Simulation summary

Calculations on Cu incorporated on the Ir sublattice (site 1 of 3) in monoclinic Ir3PtGe4 in Pm (site fraction 1/12) with GGA-PBEsol yield an electronic density of states near the Fermi level (within about 0.4 eV) of 0.278 states/eV per atom.
Calculations on the neutral Bi self-interstitial in trigonal NaGeBiTe3 in P3m1 (24 atoms per supercell, pure elements as reference) with BLYP (remark: doubtful: it includes the strain energy of another functional's geometry) yield a defect formation energy of 3.70 eV.
Calculations on a neutral Ta vacancy (site 3 of 3) in Ta3Mo in I4/mmm (32-atom cell, Mo-rich) with GGA-PBEsol yield a defect formation energy of 2.74 eV.
With r2SCAN+D3(BJ), we obtain for a neutral Zr vacancy (13-fold site) in Zr3Te2 in I4/mmm (25-atom cell) an electronic density of states near the Fermi level (within about 0.4 eV) of 0.687 states/eV per atom.
Calculations on monoclinic ordered MoSnSe2.5S1.5 in Pm with r2SCAN+rVV10 yield an electronic density of states near the Fermi level (within about 0.4 eV) of 0.358 states/eV per atom and a ΔH_mix relative to MoSnS4 (Pmmn) and MoSnSe4 (Pmmn) of -1.389 meV atom⁻¹.
With HSE, we obtain for a (11-20)-oriented surface of trigonal Rb2NaMnH6 in P-3m1 (film 5.9 angstroms in thickness) a surface formation energy of 0.24 J/m^2.
Calculations on orthorhombic Cu2CdGeSe4 in Pmn2_1 with PBEsol+D3(BJ) (remark: doubtful: it includes the strain energy of another functional's geometry) yield a heat of formation of -0.22 eV atom⁻¹.
With HSEsol, we obtain for a neutral interstitial F atom in monoclinic Mg5MnS6 in C2/m (simulation box of 36 atoms) a calculated max. energy gap near E_F of 1.691 eV, a calculated HOMO-LUMO gap of 1.128 eV, a total spin moment m_s of the cell of 14 μB and a largest atomic spin magnetic moment of 4.549 μB.
Calculations on a (010)-oriented surface of monoclinic Ni2AlP in P2_1/c (film 8.2 angstroms in thickness) with r2SCAN+rVV10 (remark: doubtful: it includes the strain energy of another functional's geometry) yield a surface formation energy of 1.80 J/m^2.
Calculations on the (100) surface of HfMoO4 in Cmmm (6.7 Å film) with HSE12 yield a magnetization M of 0.33 μB per atom.
With BEEF-vdW, we obtain for Y substituting for Ba in BaSr3O4 in Cmmm (1 in 4) a substitution energy E_sub of -0.49 eV.
With r2SCAN+SOC, we obtain for PtPd2Au in R-3m an electronic density of states near the Fermi level (within about 0.2 eV) of 1.276 states/eV per atom and an average electron speed at the Fermi level of 3.049 10⁵ m/s.
Calculations on a (100)-oriented surface of tetragonal Ag2TeI4 in I4/m (film 16.0 angstroms in thickness) with WC yield an EA of 5.02 eV.
With RPA@r2SCAN, we obtain for monoclinic Au4InSb3 in Cm (remark: doubtful: it includes the strain energy of another functional's geometry) a ΔH_mix relative to AuSb (P21/m) and AuIn (P21/m) of 5.402 meV atom⁻¹.
Calculations on the neutral Sb vacancy (site 2 of 4) in monoclinic ordered Ga0.75Al0.25Sb in Pm (32 atoms per supercell, pure elements as reference) with PET-MAD-S 1.6+D3(BJ) (machine-learned potential) yield a defect formation energy of 3.43 eV.
Calculations on Sb incorporated on the In sublattice in spinel CdIn2O4 in Fd-3m (site fraction 1/8) with r²SCAN yield a length of lattice vector a of 9.255 Å, a mean distance between the dopant and its 6 nearest neighbours of 2.239 Å and a volume change per atom of 1.767 %.
Calculations on orthorhombic MoGe2 with TPSS yield a mean atomic volume of 15.8 Å³ per atom. Measurements on it find a volume of 15.65 Å³/atom (diffraction).
With PET-OMat-S (machine-learned potential), we obtain for tetragonal MgAg2Cu in I-4m2 a K_0 of 82 GPa.
With r2SCAN+rVV10, we obtain for Zn incorporated on the Cu sublattice in tetragonal Ag2CuSbTe4 in I-42m (site fraction 1/5) an electronic density of states near the Fermi level (within about 0.4 eV) of 0.387 states/eV per atom.
Calculations on monoclinic Ba3Li2ZnCd3Ga6 in C2 with r2SCAN+D4 (remark: doubtful: it includes the strain energy of another functional's geometry) yield a ΔH_mix relative to BaZnCdGa2 (Imm2) and BaLiCdGa2 (Imm2) of 0.020 meV atom⁻¹.
Calculations on a (10-10)-oriented surface of rhombohedral CaScSe2 in R-3m (film 6.8 angstroms in thickness) with SOGGA yield a workfunction of 3.56 eV.
With GGA-PBEsol, we obtain for the (100) surface of PuOBr in P4/nmm (10.1 Å film) (remark: doubtful) an electronic density of states near the Fermi level (within about 0.2 eV) of 1.880 states/eV per atom and a DOS spin polarization near E_F of 100 %.
Calculations on RaMgSbH in P3m1 with r²SCAN yield a mean atomic volume of 27.4 Å³ per atom.
Calculations on Cu incorporated on the Au sublattice in orthorhombic AuF2 in Cmce (site fraction 1/8) with HSE06+D3(BJ) (remark: doubtful: it includes the strain energy of another functional's geometry) yield a substitution energy E_sub of -5.11 eV.